| compound | space group | case | observed | theory | remark | result |
|---|---|---|---|---|---|---|
| ZrVS4 | P-3m1 | - | - | rVV10 | - | formation energy -1.26 eV per atom |
| Ba3SrZn3H14 | P31m | - | - | PBEsol+D3 | doubtful: it includes the strain energy of another functional's geometry | formation energy -0.40 eV per atom |
| ScN | P-6m2 | - | ScN (Fm-3m): band gap = 0.9 eV | DFT (LDA) | - | calculated Eg 0.00 eV |
| La2Li3AlSn4 | P-4m2 | - | - | DFT-PBEsol | - | formation energy -0.62 eV per atom |
| Pb3MgSe4 | I4/mmm | - | - | DFT-PBEsol | without LO-TO splitting | maximum zone-center phonon frequency (no LO-TO splitting) 217 cm-1 |
| PtTiGeSi | P4mm | - | - | PET-OMat-S (machine-learned potential) | - | VRH shear modulus G 28.60 GPa; Young's modulus (Voigt–Reuss–Hill average) 80.19 GPa; elastic tensor component C11 134.8 GPa; elastic tensor component C12 133.2 GPa; elastic tensor component C13 118.8 GPa; elastic tensor component C33 250.3 GPa |
| hexagonal Mn3Ge | P63/mmc | uniaxial strain ε = +0.75% along [0001] | - | DFT (r2SCAN) | - | volume per atom 14.2 Å³/atom |
| Cr3PtAu4 | P2/m | +2.4% strain along [100], no Poisson relaxation | - | hybrid DFT (HSE06) | - | net spin moment 0.00 Bohr magnetons per atom |
| ferberite (FeWO4) | P2/c | +1.5% biaxial strain in the (001) plane | - | hybrid DFT (HSE06) | - | net spin moment 0.67 Bohr magnetons per atom |
| YSc4GaN6 | P2/m | - | - | SevenNet-l3i5 (machine-learned potential) | - | VRH shear modulus G 113.6 GPa; Young's modulus (Voigt–Reuss–Hill average) 283.9 GPa; Poisson's ratio (Hill) 0.249; longitudinal wave velocity of the polycrystalline aggregate 8.300 km s⁻¹; transverse elastic wave velocity in the polycrystal 4.797 km s⁻¹; elastic-constant Debye temperature TD 695.6 K |
| hafnium disilicide | P6222 | - | HfSi2 (Cmcm): volume = 16.23 Å³/atom (diffraction) | r²SCAN+SOC | - | volume per atom 16.0 Å³/atom |
| CoPt6Pd5 | Cmmm | - | - | PET-OMat-S (machine-learned potential) | - | bulk modulus K 202 GPa |
| ZrTi7N4 | Amm2 | +2.4% strain along [100], no Poisson relaxation | - | DFT (r2SCAN) | - | mean distance to the closest neighbouring atom 2.090 Å; shortest bond length from N to its first coordination sphere 2.044 Å; longest N–neighbour distance in the first coordination sphere 2.231 Å |
| Ti3Ru2Ga3 | P-62m | - | - | rev-vdW-DF2 | - | DOS near EF (about ±0.2 eV) 0.698 states/eV per atom |
| Au3NbSeTe3 | R3m | - | - | MACE-MPA-0+D3(BJ) (machine-learned potential) | without LO-TO splitting | maximum zone-center phonon frequency (no LO-TO splitting) 242 cm-1 |
| CdGa2 | I4/mmm | - | - | r²SCAN+SOC | - | formation energy 0.13 eV per atom |
| Nb4Ga3Al | Pmm2 | - | - | PET-OMat-S (machine-learned potential) | without LO-TO splitting | maximum zone-center phonon frequency (no LO-TO splitting) 405 cm-1 |
| TiCrFe2Ir2Al2 | P-4m2 | - | - | SevenNet-l3i5 (machine-learned potential) | not the ground state; without LO-TO splitting | maximum zone-center phonon frequency (no LO-TO splitting) 332 cm-1 |
| CmSe2 | P4/nmm | - | - | HISS | - | net spin moment 2.29 Bohr magnetons per atom |
| RuIn2 | Fddd | - | - | MACE-MPA-0 (machine-learned potential) | - | volume per atom 18.6 Å³/atom |
| Ta2Co2SiGe | Pm | - | - | AM05 | - | DOS near EF (about ±0.2 eV) 0.728 states/eV per atom |
| Ti5Pt4Au | P4/mmm | - | - | DFT (r2SCAN) | - | formation energy -0.85 eV per atom |
| Cs3Na2Cl3IBr | I-4m2 | - | - | DFT (r2SCAN) | - | formation energy -1.97 eV per atom |
| CsIrS2 | P63/mmc | - | - | hybrid DFT (HSE06) | - | formation energy -0.81 eV per atom |
| Cs2KVBr6 | Fm-3m | non-spin-polarized | - | DFT (r2SCAN) | - | lattice parameter a 11.27 Å; density 3.875 g/cm3; mean distance to the closest neighbouring atom 2.880 Å |
| Mg2SnSe4 | Fd-3m | - | - | DFT (r2SCAN) | - | volume per atom 24.7 Å³/atom |
| InSe | I4/mmm | -3% biaxial strain in the (110) plane | unstrained InSe (hexagonal layered): smallest direct gap = 1.4 eV | hybrid DFT (HSE06) | doubtful | calculated lowest direct band-gap energy E_dir 1.694 eV |
| InGaCuO4 | R3m | - | - | DFT (LDA) | - | net spin moment 0.15 Bohr magnetons per atom |
| C6H6O7 | P212121 | - | - | HSE06+D3(BJ) | doubtful | average electron effective mass 5.37 m0 |
| MgVCo4Ga2 | P4/mmm | - | - | PBEsol+SOC | - | net spin moment 0.13 Bohr magnetons per atom |
| Zr2TaNi4Si4 | Imm2 | - | - | WC | - | DOS near EF (about ±0.4 eV) 0.489 states/eV per atom |
| RhCoAl | Fmmm | - | - | OFR2 | doubtful: it includes the strain energy of another functional's geometry | formation energy -0.07 eV per atom |